First-principles data

HgTl4S2 [P-1]
functional: r2SCAN
lattice constant a: 4.057 Å
cell parameter along the b axis: 7.161 Å
unit-cell edge length c: 8.920 Å

Ag3Cu2 [P4mm, No. 99], Pt-for-Cu substitution (site 4 of 4), site fraction 1/16
functional: r2SCAN
lattice constant a: 2.888 Å
unit-cell edge length c: 18.07 Å
avg. dopant–NN distance (8 neighbors): 2.568 Å
relative change in mean atomic volume: 0.703 %

Ti3Pd3Ge2Si, film with its surfaces parallel to the (10-10) planes, film thickness ~11 Å, plane indexed on the ordered lattice
functional: PBEsol
lattice constant a: 3.644 Å
cell parameter along the b axis: 6.525 Å
average nearest-neighbor distance: 2.515 Å
geometric thickness (center to center of the outermost atoms): 9.847 Å

MgMnIn4Se8 [R3m, No. 160], P-for-Se substitution (next to 4 In), site fraction 1/16
functional: r2SCAN
remark: not the ground state
lattice constant a: 7.993 Å
unit-cell edge length c: 19.41 Å
avg. dopant–NN distance (4 neighbors): 2.584 Å
relative change in mean atomic volume: -1.137 %

MgRhGa [P31m, No. 157], Sn-for-Mg substitution, site fraction 1/9
functional: r2SCAN
lattice constant a: 6.595 Å
unit-cell edge length c: 3.909 Å
avg. dopant–NN distance (15 neighbors): 3.067 Å
relative change in mean atomic volume: 0.756 %

YB6 [Pm-3m, No. 221], Pd-for-Y substitution, site fraction 1/4
functional: PBEsol
lattice constant a: 4.120 Å
avg. dopant–NN distance (24 neighbors): 3.084 Å
relative change in mean atomic volume: 3.112 %

Sr2Ag4GaSn3 [C222, No. 21], Sb-for-Sn substitution (4-fold site), site fraction 1/9
functional: PBEsol
remark: doubtful: the k-mesh, or the interpolation on it, may be too coarse
lattice constant a: 6.403 Å
cell parameter along the b axis: 6.413 Å
unit-cell edge length c: 11.62 Å

LaBiO2Se [P2_1/m, No. 11]
functional: HSE06
lattice constant a: 6.840 Å
cell parameter along the b axis: 4.094 Å
unit-cell edge length c: 7.857 Å
volumetric mass density: 7.234 g/cm³
average nearest-neighbor distance: 2.460 Å
β (conventional cell): 106.8 °

C-type La2O3, Gd-for-La substitution (site 1 of 2), site fraction 1/16
functional: PBEsol
lattice constant a: 11.24 Å
avg. dopant–NN distance (6 neighbors): 2.340 Å
relative change in mean atomic volume: -0.887 %

1T-PtS2 [P-3m1], Zr substituting for Pt, 1 in 9
functional: rev-vdW-DF2
lattice constant a: 3.546 Å
unit-cell edge length c: 5.461 Å
avg. dopant–NN distance (6 neighbors): 2.569 Å
relative change in mean atomic volume: 7.065 %

V5Pd7 [C2/m, No. 12]
functional: PBEsol
lattice constant a: 8.586 Å
cell parameter along the b axis: 3.784 Å
unit-cell edge length c: 10.75 Å

Mg4Pt2Ga3, film with its surfaces parallel to the (100) planes, film thickness ~14 Å, plane indexed on the ordered lattice
functional: PBEsol
lattice constant a: 4.249 Å
cell parameter along the b axis: 5.513 Å
average nearest-neighbor distance: 2.629 Å
geometric thickness (center to center of the outermost atoms): 12.18 Å

CuZn3InS5 [P1, No. 1], Ag-for-Zn substitution (site 6 of 6), site fraction 1/12
functional: r2SCAN
lattice constant a: 6.343 Å
cell parameter along the b axis: 6.684 Å
unit-cell edge length c: 10.19 Å
avg. dopant–NN distance (4 neighbors): 2.503 Å
relative change in mean atomic volume: 0.948 %

BeZnSeTe [R3m, No. 160], Sb-for-Se substitution, site fraction 1/7
functional: r2SCAN
lattice constant a: 4.023 Å
unit-cell edge length c: 19.74 Å
avg. dopant–NN distance (4 neighbors): 2.513 Å
relative change in mean atomic volume: 1.706 %

Cs3LaI6 [P4_2/m, No. 84]
functional: HSE06
lattice constant a: 10.79 Å
unit-cell edge length c: 8.919 Å

Sr2La2O5 [Cmce, No. 64], Ba-for-La substitution, site fraction 1/8
functional: r2SCAN
lattice constant a: 12.29 Å
cell parameter along the b axis: 6.854 Å
unit-cell edge length c: 6.906 Å
avg. dopant–NN distance (8 neighbors): 2.732 Å
relative change in mean atomic volume: 1.333 %

TiMoAlN [P-3m1, No. 164], C-for-N substitution (next to 6 Mo), site fraction 1/8
functional: r2SCAN
lattice constant a: 2.938 Å
unit-cell edge length c: 13.82 Å
avg. dopant–NN distance (6 neighbors): 2.122 Å
relative change in mean atomic volume: 0.600 %

Cd4Zn3S7 [Imm2, No. 44]
functional: r2SCAN
lattice constant a: 3.980 Å
cell parameter along the b axis: 3.980 Å
unit-cell edge length c: 40.18 Å

SrCaGaSi [Amm2]
functional: r2SCAN
lattice constant a: 4.155 Å
cell parameter along the b axis: 4.572 Å
unit-cell edge length c: 11.50 Å

HfTi2Se, film with its surfaces parallel to the (110) planes, film thickness ~10 Å, plane indexed on the ordered lattice
functional: PBEsol
lattice constant a: 5.183 Å
cell parameter along the b axis: 7.921 Å
average nearest-neighbor distance: 2.564 Å
geometric thickness (center to center of the outermost atoms): 8.690 Å

CaMg2Cu2 [C2/m, No. 12]
functional: r2SCAN
lattice constant a: 10.40 Å
cell parameter along the b axis: 4.060 Å
unit-cell edge length c: 5.212 Å

ordered PbS0.2Se0.8 [I4/m, No. 87], Sb-for-Pb substitution (next to 2 S and 4 Se), site fraction 1/15
functional: PBEsol
lattice constant a: 9.560 Å
unit-cell edge length c: 6.079 Å
avg. dopant–NN distance (6 neighbors): 2.906 Å
relative change in mean atomic volume: -0.289 %

ZrPt3S3Se5 [Pm, No. 6]
functional: r2SCAN+D3(BJ)
lattice constant a: 6.226 Å
cell parameter along the b axis: 3.666 Å
unit-cell edge length c: 11.42 Å

Nb2AuC [P63/mmc]
functional: r2SCAN
lattice constant a: 3.159 Å
unit-cell edge length c: 13.85 Å
measured: a = 3.175, c = 14.062 Å (powder, X-ray diffraction)